{"formula": "BiRhF6", "sg": "R-3, no. 148", "xc": "DFT-r2SCAN", "remark": "doubtful: it relaxed to a cell whose proportions differ from the given one's by over 8%", "cell volume per atom [Å^3/atom]": 14.6}
{"formula": "Ag2CdSnSe2Te2", "sg": "C2, no. 5", "xc": "r²SCANh", "calculated minimum direct energy gap [eV]": 0.693}
{"formula": "TiPt2Al4", "sg": "R-3m, no. 166", "case": "+0.75% biaxial strain in the (11-20) plane", "xc": "PBEsol+DMFT", "largest persistent d-electron local moment in the paramagnet [μ_B]": 0.602, "largest unscreened (instantaneous) d-shell local moment [μ_B]": 1.746, "quasiparticle mass enhancement": 1.371}
{"formula": "RhNi3Ag4", "sg": "R3m, no. 160", "xc": "PET-OMat-S (machine-learned potential)", "compression modulus [GPa]": 135}
{"formula": "URhAl", "sg": "P-62m, no. 189", "case": "+1.5% uniaxial strain along [0001]", "xc": "TM", "net spin moment [μB/atom]": 0.67, "expt.": "unstrained URhAl (P-62m): saturation moment per atom 0.35 μB (single crystal, 2 K, SQUID magnetometry)"}
{"formula": "Pb2BiTaO6", "sg": "C2/m, no. 12", "xc": "SCAN", "E_f [eV per atom]": -1.90}
{"formula": "SrPdPO6", "sg": "P312", "xc": "DFT-HSE06", "E_f [eV per atom]": -1.54}
{"formula": "C6H15Cl3CuN2O", "sg": "Pna21, no. 33", "xc": "rVV10", "wavenumber of the lowest-lying optical phonon at the Brillouin zone centre (negative if imaginary) [1/cm]": 32.07}
{"formula": "Pt4NiCu3", "sg": "P4/mmm, no. 123", "case": "+3% uniaxial strain along [100], other dimensions held", "xc": "DFT-PBEsol", "mean nearest-neighbour distance [Å]": 2.613, "minimum distance from Ni to its nearest neighbors [Å]": 2.604, "first-shell Ni bond distance (max.) [Å]": 2.761}
{"formula": "Ba2PbTe3", "sg": "P-3m1, no. 164", "xc": "DFT-r2SCAN", "hole effective mass (harmonic mean over directions) [mₑ]": 0.578}
{"formula": "TiPdGe", "sg": "Pnma, no. 62", "xc": "vdW-DF-C09", "density of electronic states g(E) within roughly 0.4 eV on either side of the Fermi level [states/eV per atom]": 0.477}
{"formula": "Mg3Cd3S4Se2", "sg": "P3m1, no. 156", "case": "+3% biaxial strain in the (0001) plane", "xc": "PBEsol+D3", "electron effective mass m* [mₑ]": 0.17}
{"formula": "CuAlSTe", "sg": "Ama2", "xc": "DFT-PBEsol", "remark": "doubtful: it relaxed to a cell whose proportions differ from the given one's by over 8%", "cell volume per atom [Å^3/atom]": 22.2}
{"formula": "ZrSn3SSe7", "sg": "P3m1, no. 156", "xc": "r²SCANh", "calculated minimum direct energy gap [eV]": 1.694}
{"formula": "BaCaCdSb2", "sg": "Cmc21, no. 36", "case": "+3% uniaxial strain along [100], other dimensions held", "xc": "M11", "calculated minimum direct energy gap [eV]": 5.273}
{"formula": "Zr4HfCrN6", "sg": "C2/m, no. 12", "xc": "DFT-r2SCAN", "ρ [g/cm³]": 7.278, "mean nearest-neighbour distance [Å]": 2.073, "cell length a [Å]": 12.42, "b [Å]": 3.237, "unit cell dimension c [Å]": 8.131, "angle β between the conventional lattice vectors a and c [deg]": 108.4}
{"formula": "SrCa2YTe4", "sg": "P2/m", "xc": "DFT-r2SCAN", "E_f [eV per atom]": -1.83}
{"formula": "BaAgCuBi2", "sg": "P4/nmm", "xc": "DFT-HSE06", "remark": "without LO-TO splitting", "highest phonon wavenumber at q = 0 (without LO–TO splitting) [1/cm]": 152}
{"formula": "Y2OIBr", "sg": "C2/m", "xc": "rev-vdW-DF2", "E_f [eV per atom]": -2.36}
{"formula": "Hf2MnCo3", "sg": "R-3m, no. 166", "case": "-1% biaxial strain in the (0001) plane", "xc": "DFT (LDA)", "density of electronic states g(E) within roughly 0.2 eV on either side of the Fermi level [states/eV per atom]": 1.107, "spin polarisation of the electronic states near the Fermi level [%]": 5.68, "maximum site-projected spin moment [μ_B]": 1.300}
{"formula": "Sr4Zr4O11", "sg": "Amm2", "xc": "DFT (LDA)", "remark": "doubtful: the gap is so narrow that the bands may be crossed or inverted", "calculated minimum direct energy gap [eV]": 0.270}
{"formula": "Ge2As2Te5", "sg": "P-3m1, no. 164", "case": "+1.5% uniaxial strain along [0001]", "xc": "rev-vdW-DF2", "calculated minimum direct energy gap [eV]": 0.419}
{"formula": "β-cristobalite silicon(IV) oxide", "sg": "I-42d, no. 122", "xc": "DFT-HSE06", "calculated band gap E_g [eV]": 7.61, "expt.": "SiO2 (P3121): band gap 8.6 eV (XPS valence edge plus core-level electron energy loss onset)"}
{"formula": "Li2TeF6", "sg": "P312, no. 149", "xc": "DFT-r2SCAN", "cell volume per atom [Å^3/atom]": 11.8}